Computed values

## CsAgCdO2 [C2/m, #12]
HSE results
computed band-gap energy: 2.3 eV

## BaZrP2 [R-3m, #166]
r²SCAN results
remark: without LO-TO splitting
highest phonon wavenumber at q = 0 (without LO–TO splitting): 314 1/cm

## Cu2InGaS4 [I-4, #82]
r²SCAN results
lowest optical phonon frequency at Γ (imaginary shown as negative): 75.90 1/cm

## Li3TaSSe3 [R3m, #160]
r²SCAN results
remark: doubtful
average electron effective mass: 1.71 m_0

## Pb2MgS3 [P-3m1, #164]
DD-r2SCANH results
computed band-gap energy: 1.1 eV

## Pb4CGe3 [P-4m2, #115], (001) biaxial strain, ε = +1.5%
HSE results
remark: without LO-TO splitting
highest phonon wavenumber at q = 0 (without LO–TO splitting): 393 1/cm

## ordered In0.5Al0.5N [R3m, #160], (10-10) biaxial strain, ε = -0.8%
GW (G0W0 from HSE06) results
computed smallest direct gap: 2.328 eV
measured: In0.5Al0.5N (alloy, wurtzite, P63mc): optical gap 2.56 eV (film, sputtered on sapphire, degenerate n-type 10^20-10^21 cm-3, Burstein-Moss shifted)

## RhPdZn2 [P4/mmm]
GGA-PBEsol results
remark: without LO-TO splitting
highest phonon wavenumber at q = 0 (without LO–TO splitting): 249 1/cm

## CaZn2TeO6 [R3, #146]
DFT-LDA results
remark: doubtful: it includes the strain energy of another functional's geometry
ΔH_f: -2.0 eV/atom

## Cs2RbK3At6 [Cm, #8]
GGA-PBEsol results
hole effective mass (harmonic mean over directions): 0.864 m_0
G_Hill: 4.64 GPa
isotropic Young's modulus in the Voigt–Reuss–Hill (VRH) scheme: 12.08 GPa
maximum zone-centre vibrational frequency of the computational cell: 110.7 1/cm
alloy formation enthalpy from the P-3m1 parent compounds CsK2At3 and CsRb2At3: 0.780 meV atom⁻¹
VRH Poisson's ratio: 0.301

## LaAu2Si2 [I4/mmm, #139]
HSE results
volume per atom: 19 A^3/atom
measured: volume 19.15 Å³/atom (diffraction)

## Co8Al3C [P422, #89], in the W8Al3C lattice
r²SCAN results
electronic DOS in a window of about ±0.4 eV centered on the Fermi energy: 0.707 states/eV per atom
spin polarization P close to the Fermi level: -51.90 %
maximum local spin moment: 1.842 μ_B

## SrCa2O3 [P-3m1], at 4 GPa
GGA-PBEsol results
lowest optical phonon frequency at Γ (imaginary shown as negative): 126.7 1/cm
isotropic average of the lattice thermal conductivity tensor at 300 K: 11.55 W/m-K
lattice contribution to the thermal conductivity normal to the c axis at 300 K: 12.37 W/m-K
κ_L along the c axis at 300 K: 9.910 W/m-K
κ_l,avg (300 K, no isotope scattering): 11.70 W/m-K

## Ba2Ga2TaNbO10 [P-1], +2.4% biaxial strain in the (001) plane
GGA-PBEsol results
volume per atom: 15 A^3/atom

## LiO (dilithium peroxide) [P-6m2, #187]
GGA-PBEsol results
average high-frequency dielectric constant: 2.909
zero-frequency electronic refractive index (directional average): 1.706
birefringence (n_e − n_o): 0.272

## YNi2GeAs [Fmm2, #42]
PBEsol+DMFT results
largest persistent d-electron local moment in the paramagnet: 0.042 μ_B
maximum short-time (τ = 0) d-shell moment: 0.966 μ_B
mass enhancement m*/m: 1.179